First-principles data

HSE06 gives La₂Mg₃Sb₄ in No. 164 a calculated minimum direct energy gap of 0.77 eV. HSE06 predicts that SrIF in No. 166 has a calculated minimum direct energy gap of 4.14 eV. HSE06 gives CdF2 in Pnma a calculated minimum direct energy gap of 5.09 eV, a mass density of 6.70 g cm⁻³ and a signed distance to the hull of all other phases (positive above) of 47 meV per atom. In the lab, CdF2 (Fm-3m) shows a smallest direct gap of 8.7 eV and a density of 6.34 g/cm³ (single crystal). HSEsol predicts that Mg₃O(CO₃)₂ in No. 189 has a calculated minimum direct energy gap of 4.45 eV, a mass density of 2.66 g cm⁻³ and a signed distance to the hull of all other phases (positive above) of 216 meV per atom. HSE06 predicts that SrLuO(PO₄) in No. 15 has a calculated minimum direct energy gap of 5.19 eV. HSE06 gives Li2MgTiO4 in Pmn21 a calculated minimum direct energy gap of 6.89 eV. r2SCAN predicts that NaMn₂SbTe in No. 109 has a calculated minimum direct energy gap of 1.03 eV. r2SCAN gives BaGa2O4 in P6322 a calculated minimum direct energy gap of 3.67 eV.